Computed values

Compound  Space group  System  Theory  Average volume per atom [Å³/atom]  experiment
C54 TiSi2  Fddd  +2.4% uniaxial strain along [001]  SCAN+rVV10  14.2  unstrained TiSi2 (Fddd): volume 14.14 Å³/atom (diffraction)
trigonal Li₂S₃SeTa₂  P3m1  +1.5% axial strain in the [1-100] direction  r2SCAN  16.4  -
monoclinic Ca₂PdRhZn  Cm  -  r2SCAN  20.6  -
trigonal S₂Se₄Sn₂Ti  P-3m1  -  rVV10  24.7  -
CsBeAs  C2/m  -  r2SCAN  29.3  -
cubic CTe₂ (carbon ditelluride)  Pa-3  at 6 GPa  rVV10  26.7  -
tetragonal Br₂Cd₂Cl₄KRb  I4/mmm  -  r2SCAN  29.8  -
beta-divanadium pentoxide  -  -  r2SCAN+D3(BJ)  11.2  V2O5 (Pmmn): volume 12.80 Å³/atom (292 K, diffraction)